Calculated properties

## Li2UBr6 in P-31c
rVV10 results
remark: not the ground state
a-axis lattice constant: 6.867 Å
unit-cell edge length c: 12.57 Å
mass density: 4.729 g cm⁻³
average distance from each atom to its closest neighbor: 2.771 Å
average interlayer spacing: 6.288 Å

## alpha-UO3 in No. 164
PBEsol results
a-axis lattice constant: 3.762 Å
unit-cell edge length c: 4.116 Å
measured: a = 3.979, c = 4.176 Å (α)

## ScNiGe in Pnma
r2SCAN results
a-axis lattice constant: 6.475 Å
cell length b: 4.066 Å
unit-cell edge length c: 7.033 Å
mass density: 6.324 g cm⁻³
average distance from each atom to its closest neighbor: 2.507 Å
shortest interatomic distance d_min: 2.368 Å
measured: a = 6.454, b = 4.071, c = 7.068 Å (powder X-ray diffraction, on the paper's own axes)

## SrPtAuIn in No. 160
r2SCAN results
a-axis lattice constant: 4.677 Å
unit-cell edge length c: 15.62 Å

## Cs3IrO4 in No. 139, substitutional ruthenium impurity at the iridium site, 1 in every 4 substituted
r2SCAN results
a-axis lattice constant: 6.824 Å
unit-cell edge length c: 7.857 Å
change in average atomic volume: -0.055 %

## PbSnS2 in No. 164
r2SCAN results
a-axis lattice constant: 4.164 Å
unit-cell edge length c: 20.44 Å
mass density: 6.330 g cm⁻³
average distance from each atom to its closest neighbor: 2.937 Å
shortest interatomic distance d_min: 2.909 Å
measured: PbSnS2 (teallite, GeS type, Pnma): density 6.501 g/cm³ (298 K, X-ray diffraction)

## Ge5Si11 in P3m1, As substituting for Ge (site 3 of 5), 1 in 20
r2SCAN results
a-axis lattice constant: 3.882 Å
unit-cell edge length c: 25.60 Å
average nearest-neighbor distance at the 4-coordinate dopant site: 2.459 Å
change in average atomic volume: 0.023 %

## Ti3NTe in No. 63, substitutional zirconium impurity at the titanium site (site 2 of 2), 1 in every 18 substituted
r2SCAN results
a-axis lattice constant: 3.373 Å
cell length b: 11.29 Å
unit-cell edge length c: 8.023 Å
average nearest-neighbor distance at the 2-coordinate dopant site: 2.265 Å
change in average atomic volume: 1.541 %

## GeBiTe3 in P21/m, Si substituting for Bi, 12.5% Si
r²SCAN+rVV10 results
a-axis lattice constant: 7.155 Å
cell length b: 4.147 Å
unit-cell edge length c: 10.62 Å
average nearest-neighbor distance at the 6-coordinate dopant site: 2.768 Å
change in average atomic volume: -0.875 %

## Lu3TlC in No. 221, substitutional silicon impurity at the carbon site, 1 in every 8 substituted
r2SCAN results
a-axis lattice constant: 4.805 Å
average nearest-neighbor distance at the 6-coordinate dopant site: 2.551 Å
change in average atomic volume: 3.520 %

## PdS in No. 164, substitutional arsenic impurity at the sulfur site, +2% biaxial strain in the (0001) plane, 1/18 doping
PBEsol results
a-axis lattice constant: 3.658 Å
unit-cell edge length c: 5.549 Å
average nearest-neighbor distance at the 6-coordinate dopant site: 2.540 Å
change in average atomic volume: 0.247 %

## FePd6Al in No. 123, substitutional thallium impurity at the aluminum site, 1 in every 4 substituted
r2SCAN results
a-axis lattice constant: 5.495 Å
unit-cell edge length c: 3.897 Å
average nearest-neighbor distance at the 12-coordinate dopant site: 2.825 Å
change in average atomic volume: 1.836 %

## Ca6Mg5Al in No. 12, substitutional tin impurity at the magnesium site (site 1 of 3), 1 in every 10 substituted
PBEsol results
a-axis lattice constant: 9.479 Å
cell length b: 16.35 Å
unit-cell edge length c: 5.430 Å
average nearest-neighbor distance at the 14-coordinate dopant site: 3.564 Å
change in average atomic volume: -1.233 %

## Hf3Ti4N7 in No. 166, substitutional carbon impurity at the nitrogen site (site 1 of 4), doped with 4.76% carbon
r2SCAN results
a-axis lattice constant: 3.104 Å
unit-cell edge length c: 52.74 Å
average nearest-neighbor distance at the 6-coordinate dopant site: 2.173 Å
change in average atomic volume: 0.371 %

## Tl3BO3 in No. 176, substitutional silicon impurity at the boron site, 1 in every 4 substituted
r2SCAN results
a-axis lattice constant: 9.506 Å
unit-cell edge length c: 3.703 Å
average nearest-neighbor distance at the 3-coordinate dopant site: 1.581 Å
change in average atomic volume: 3.264 %

## Hf2VN3 in P-3m1, Ti substituting for V, 1 in 4
r2SCAN results
remark: doubtful
a-axis lattice constant: 3.151 Å
unit-cell edge length c: 7.505 Å
average nearest-neighbor distance at the 6-coordinate dopant site: 2.150 Å
change in average atomic volume: 0.561 %